Calculated properties

* CsAlO2 [I41/amd]: mBEEF volume 16.9 Å³ per atom [expt.: CsAlO2 (Fd-3m): volume = 16.60 Å³/atom (diffraction)]
* fluorite-type Ga2Pt [Fm-3m]: SevenNet-0 (machine-learned potential) volume 18.0 Å³ per atom [expt.: volume = 17.21 Å³/atom (diffraction)]
* Sn4Si3GeSe12 [P1]: r2SCAN+rVV10 volume 27.3 Å³ per atom
* orthorhombic Ga2GeSnSr3 [Imm2]: r2SCAN+SOC volume 29.2 Å³ per atom
* Ti3GaC [Cmcm], -2.4% uniaxial strain along [001]: PBEsol volume 13.6 Å³ per atom
* orthorhombic Ge3Mo2Si [Amm2]: HISS+SOC volume 14.2 Å³ per atom
* orthorhombic MnRu [Pmma]: PET-OMat-S (machine-learned potential) volume 12.3 Å³ per atom
* orthorhombic NbNi3 [Pmmn], under biaxial strain of -0.8% in the (010) plane: HSE06 volume 11.8 Å³ per atom [expt.: unstrained NbNi3 (Pmmn): volume = 12.44 Å³/atom (diffraction)]
* rhombohedral F6SbTl [R-3]: LDA volume 14.6 Å³ per atom
* rhombohedral AgAlMo3Nb3 [R3]: BEEF-vdW volume 16.8 Å³ per atom
* trigonal MgO3Zn2 [P3m1], pressure: 5 GPa: r²SCAN volume 11.5 Å³ per atom
* WPtNi2 [I-4m2]: r2SCAN+rVV10 volume 12.7 Å³ per atom
* TiO [P-62m]: GFN1-xTB (tight binding) volume 10.1 Å³ per atom [expt.: TiO (Fm-3m): volume = 9.11 Å³/atom (diffraction)]
* monoclinic Ag2AuRbS2 [C2/m], under biaxial strain of +1.6% in the (010) plane: PBEsol volume 28.1 Å³ per atom
* rhombohedral Pb5S4Te [R-3m], under biaxial strain of +2% in the (11-20) plane: HSE06 volume 28.7 Å³ per atom
* MgO [Fm-3m], -1% uniaxial strain along [001]: r²SCAN volume 9.2 Å³ per atom [expt.: unstrained MgO (Fm-3m): volume = 9.31 Å³/atom (296 K, diffraction)]
* monoclinic Mg2PbSSe2 [C2/m]: r2SCAN-L volume 22.2 Å³ per atom
* hexagonal CuScSi [P6_3/mmc]: rSCAN volume 15.9 Å³ per atom
* tetragonal GeN4SiZn2 [I-4]: r²SCAN volume 10.8 Å³ per atom
* rhombohedral Br2CsK [R-3m], pressure: 2 GPa: r²SCAN volume 37.7 Å³ per atom
* In4AlSb5 [R3m]: OFR2 volume 33.2 Å³ per atom
* monoclinic Bi2O2Se3Sr2 [C2/m]: PBEsol volume 24.0 Å³ per atom [expt.: Bi2O2Se3Sr2 (P21/c): volume = 24.33 Å³/atom (295 K, diffraction)]
* trigonal Cl2HK3 [P-3m1]: r²SCAN volume 28.6 Å³ per atom
* ZrNiSi [C2/m]: HSE06 volume 14.9 Å³ per atom